DFT-PBE predicts that ordered Sn₀.₅Si₀.₅O₂(010) (Cmmm) (16.3 Å film) has an EA of 5.76 eV. DFT-PBE predicts that O3-NaCoO₂(112̄0) (5.9 Å film) has an average distance from each atom to its closest neighbor of 1.981 angstrom, a height difference between the highest and lowest nuclei in the film of 5.024 angstrom and a shortest interatomic distance d_min of 1.837 angstrom. DFT-r2SCAN predicts that Pb_Pt in L12 PtCu₃ (25% Pb) has an electronic density of states near the Fermi level (within about 0.4 eV) of 0.251 states/eV per atom. r2SCAN+rVV10 gives L21 MnCo₂Sb a magnetization M of 1.50 μ_B/atom. DFT-PBEsol gives a neutral Mg vacancy (next to 1 S and 3 Te) in Mg2STe (P3m1) (36-atom cell) a theoretical HOMO-LUMO energy gap ΔEHL of 0.000 eV. RPBE gives ordered In₀.₅Ga₀.₅Te(112̄0) (R3̄m) (6.3 Å film) an electronic density of states near the Fermi level (within about 0.2 eV) of 0.301 states/eV per atom. vdW-DF-cx predicts that SrCo₂As₂(101) (I4/mmm) (3.8 Å film) (remark: doubtful: it includes the strain energy of another functional's geometry) has an E_surf of 1.31 J m⁻². DFT-PBE gives hexagonal CdTe(101̄0) (8.1 Å film) a VBM depth below vacuum of 5.34 eV. Measurements on CdTe (F-43m) find an ionisation energy of 5.7 eV. DFT-PBE predicts that TaNbO5 (Cm) has an a of 8.600 angstrom, a length of lattice vector b of 6.743 angstrom and a unit cell dimension c of 5.846 angstrom. DFT-PBEsol gives neutral V_P (site 3 of 3) in ordered AlP₀.₆As₀.₄ (Cm) (30-atom cell) (remark: doubtful) a total spin magnetic moment of the cell of 0.334 Bohr magnetons and a maximum atom-resolved spin moment of 0.024 Bohr magnetons. DFT-PBE gives the (10-10) surface of w-BN (P63mc) (6.6 Å film) (remark: doubtful: it includes the strain energy of another functional's geometry) an E_surf of -0.47 J m⁻². r2SCAN+rVV10 gives Cu3TaSe3S (R3m) a theoretical electronic band gap of 1.80 eV. PET-OMat-S (machine-learned potential) predicts that Ge_Ga in Be₄ReGa (F4̄3m) (1 in 8) has a substitutional energy of 0.19 eV. HSE06@PBE gives a two-dimensional structure of ε-InSe (1 layer) an EA of 4.12 eV. In experiments on InSe (layered, R3m), the electron affinity is 4.45 eV (few layers). PET-MAD-S 1.6 (machine-learned potential) gives PbSiGe₂(112̄0) (R3m) (4.2 Å film) an E_surf of 0.69 J m⁻². DFT-PBEsol predicts that a (010) film of Sc2Pt3Si2 (about 13 Å thick, with Hf for the outermost Sc) has an electronic density of states near the Fermi level (within about 0.2 eV) of 0.389 states/eV per atom. DFT-PBE predicts that the (0001) surface of Re (P63/mmc) (15.7 Å film) has an E_surf of 2.73 J m⁻². PET-OMat-S (machine-learned potential) gives the (010) surface of Ni2GeSi (Pmc21) (16.8 Å film) an E_surf of 1.78 J m⁻². rev-vdW-DF2 predicts that neutral V_Te (site 3 of 6) in Mo₄SSeTe₆ (P3m1) (36-atom cell) has an average outward relaxation of the first-neighbor shell around the defect of 0.047 angstrom and a largest host-atom relaxation distance of 0.137 angstrom. DFT-r2SCAN predicts that Se_As (site 2 of 3) in Ca₂Be₄As₃P (P1) (1 in 15) has an a of 3.844 angstrom, a length of lattice vector b of 6.658 angstrom, a unit cell dimension c of 7.742 angstrom, an average distance from the dopant site to its 4 nearest neighbors of 2.429 angstrom and a lattice volume change on a per-atom basis of -0.008 %. DFT (LDA) predicts that In₂GaAlSb₂As₂ (Pmm2) has a mean interatomic distance between arsenic and its 4 nearest neighbouring atoms of 2.563 angstrom. DFT-r2SCAN gives Pt₂SeSTe₂ (P3m1) (remark: doubtful) an electronic density of states near the Fermi level (within about 0.4 eV) of 0.339 states/eV per atom. DFT-PBEsol gives neutral Mg_Sn (6-fold site) in Mg₂Sn₂As₃ (R3m) (28-atom cell) an electronic density of states near the Fermi level (within about 0.4 eV) of 0.352 states/eV per atom. vdW-DF predicts that CsCl-type CoSi(110) (7.8 Å film) (remark: doubtful: it includes the strain energy of another functional's geometry) has an E_surf of 0.56 J m⁻². DFT-PBEsol predicts that Ag_Ni in CrB-type NiB (1 in 12) has an a of 2.959 angstrom, a length of lattice vector b of 7.382 angstrom, a unit cell dimension c of 2.982 angstrom, an average distance from the dopant site to its 7 nearest neighbors of 2.283 angstrom and a lattice volume change on a per-atom basis of 3.881 %. PET-OMAD-S (machine-learned potential) gives ordered Mg₀.₈Cd₀.₂S (I4̄m2) a C44 of 25.33 GPa, a Poisson's ratio (Voigt–Reuss–Hill average) of 0.363, a polycrystalline P-wave velocity of 5.454 km/s, an isotropic aggregate VS of 2.532 km/s and a ΘD (elastic) of 298.7 K. PET-MAD-S 1.6 (machine-learned potential) predicts that ordered HgS₀.₅Se₀.₅ (P3m1) has a V/N of 28.0 Å3/atom. DFT-PBEsol predicts that P_C (site 2 of 4) in 8H-SiC (12.5% P) (remark: doubtful) has a total spin magnetic moment of the cell of 0.199 Bohr magnetons and a maximum atom-resolved spin moment of 0.015 Bohr magnetons. DFT (LDA) predicts that HfZrSe2Te2 (P-3m1) (remark: doubtful) has an electronic density of states near the Fermi level (within about 0.4 eV) of 0.264 states/eV per atom. vdW-DF gives Sb_Se (site 1 of 2) in InGa₃Se₂S₂ (P3m1) (1 in 8) (remark: doubtful: it includes the strain energy of another functional's geometry) a substitutional energy of 2.10 eV. SevenNet-l3i5 (machine-learned potential) gives NiAl₃(112̄0) (R3̄m) (4.3 Å film) an E_surf of 1.30 J m⁻². PW91 predicts that the (001) face of S phase (MgCuAl₂) (14.2 Å film) has an electronic density of states near the Fermi level (within about 0.2 eV) of 0.381 states/eV per atom.